DFT results

[GGA-PBE] Hf3Al3C5 [P6_3/mmc], (0001) biaxial strain, ε = +1%: average volume per atom = 12.2 Å^3/atom
[GGA-PBE] C11b TaNi2, at 9 gigapascals: ρ0λ within the basal plane = 12.10 10⁻¹⁶ Ω m², ρλ along the c-axis = 14.92 10⁻¹⁶ Ω m²
[GGA-PBE] TiTaNb5N7 [I4mm], at 8 gigapascals: average volume per atom = 10.4 Å^3/atom
[DFT-LDA] Sn3MgO4 [P4mm]: ΔEf = -1.84 eV per atom
[DFT-LDA] alpha-Ti: ρ0λ within the basal plane = 11.93 10⁻¹⁶ Ω m², ρλ along the c-axis = 9.248 10⁻¹⁶ Ω m²
[r²SCAN] GaTe, two-dimensional (2D) nanosheet, isotropic in-plane strain of +2.4% (remark: without LO-TO splitting): ω_max(Γ) = 283 cm-1
[GGA-PBEsol] SbNbO4 [Cmmm], at 12 gigapascals: a-axis lattice constant = 6.861 Å, unit cell dimension b = 6.910 Å, c-axis length = 3.136 Å, calculated density = 6.224 g cm⁻³, ⟨dNN⟩ = 1.998 Å, minimum first-shell distance around Nb = 1.922 Å; vs experiment: SbNbO4 (stibiocolumbite, Pna21) at ambient pressure: density 5.68 g/cm³
[AM05] ordered Sn0.125Ge0.125Si0.75 [R3m], (0001) biaxial strain, ε = +3.6%: total energy per atom referenced to zero strain = 30.68 meV per atom, average of the two in-plane principal stresses (tension taken as positive) = 5.800 GPa
[GGA-PBE] cubic antiperovskite Ca3SnO, +0.75% strain applied along the [001] axis: calculated density = 3.699 g cm⁻³, ⟨dNN⟩ = 2.625 Å, minimum first-shell distance around O = 2.420 Å, largest O–ligand distance in the first coordination shell = 2.442 Å, average transverse strain = -0.175 %
[revPBE] NbSi [Cmmm]: computed E_gap = 0.00 eV
[GGA-PBEsol] ordered In0.5Ga0.5Se [I222], (001) biaxial strain, ε = +1% (remark: doubtful: the gap is so narrow that the bands may be crossed or inverted): computed min. direct gap = 0.126 eV
[GGA-PBEsol] Ba2BiNbO6 [P4/mmm] (remark: doubtful: it includes the strain energy of another functional's geometry): ΔEf = -2.39 eV per atom
[GGA-PBEsol] Ru2P [Pnma]: DOS near EF (about ±0.4 eV) = 0.899 states/eV per atom
[GW (G₀W₀@LDA)] KF [Fm-3m], +1.5% uniaxial strain along [111]: computed E_gap = 10.14 eV; vs experiment: unstrained KF (Fm-3m): band gap 10.8 eV
[GGA-PBE] SnSi5C6 [R3]: computed E_gap = 2.40 eV
[PET-OMat-S (machine-learned potential)] MnRuCo2Pb2 [P-3m1], +1.5% strain applied along the [1-100] axis: average volume per atom = 15.9 Å^3/atom
[GGA-PBE] CdHgZnSe3 [Imm2], -0.75% uniaxial strain along [100]: total energy per atom referenced to zero strain = 0.402 meV per atom, tension-positive uniaxial stress = -0.336 GPa
[r²SCAN] ordered TiTa0.5Nb0.5Al6 [Pmmm], -1% strain applied along the [100] axis: average volume per atom = 15.6 Å^3/atom
[optB86b-vdW] Ta2O5 [C2/m], (100) biaxial strain, ε = +2%: computed E_gap = 3.13 eV; vs experiment: unstrained Ta2O5 (phase not stated): band gap 4.1 eV (approximate value)
[GGA-PBEsol] Fe3CoNi8 [Pmmm]: a-axis lattice constant = 3.473 Å, unit cell dimension b = 3.513 Å, c-axis length = 10.40 Å, calculated density = 9.104 g cm⁻³, ⟨dNN⟩ = 2.450 Å
[GGA-PBEsol] rock-salt SiC [Fm-3m]: average volume per atom = 8.3 Å^3/atom; vs experiment: SiC (24-layer polytype, R3m): volume 10.37 Å³/atom (diffraction)
[GGA-PBEsol] NbV3O8 [Cm], spins alternating (010) planes: calculated density = 4.428 g cm⁻³, ⟨dNN⟩ = 1.843 Å
[DFT-LDA] ordered Ba0.5Sr0.5F2 [P4/mmm]: computed E_gap = 6.47 eV
[GGA-PBEsol] ScAl5N6 [R3]: min. optical phonon freq. at Γ (imag. as negative) = 181.9 cm-1, one-third of the trace of the high-frequency dielectric tensor = 5.036, zero-frequency electronic refractive index (directional average) = 2.244, birefringence Δn (ne − no) = 0.064
[r²SCAN] CuAu-ordered Ga0.5In0.5P [P-4m2], at 1.5 gigapascals: average volume per atom = 22.5 Å^3/atom
[r²SCAN] ordered Mg0.2Cd0.6Zn0.2Te [Cm], (001) biaxial strain, ε = -2%: a-axis lattice constant = 14.81 Å, unit cell dimension b = 4.462 Å, c-axis length = 11.23 Å, calculated density = 5.377 g cm⁻³, ⟨dNN⟩ = 2.732 Å, minimum first-shell distance around Mg = 2.762 Å
[PET-OMat-S (machine-learned potential)] TiTaC2 [P4/mmm]: average volume per atom = 10.7 Å^3/atom
[SevenNet-0 (machine-learned potential)] Y2ScBiO6 [R3] (remark: without LO-TO splitting): ω_max(Γ) = 557 cm-1
[GGA-PBEsol] Co4GeSn [P-6m2]: magnetic moment per atom = 0.32 Bohr magnetons per atom
[SevenNet-0 (machine-learned potential)] LaLuO3 [P3m1], (0001) in-plane biaxial strain of -2.4%, no out-of-plane cell relaxation: min. optical phonon freq. at Γ (imag. as negative) = 93.64 cm-1
[GGA-PBEsol] Hf2TaTiO8 [Pm]: magnetic moment per atom = 0.08 Bohr magnetons per atom
[WC] wurtzite ZnS [P6_3mc], (0001) biaxial strain, ε = -2.4%: average volume per atom = 19.1 Å^3/atom; vs experiment: unstrained ZnS (P63mc): volume 19.81 Å³/atom (diffraction)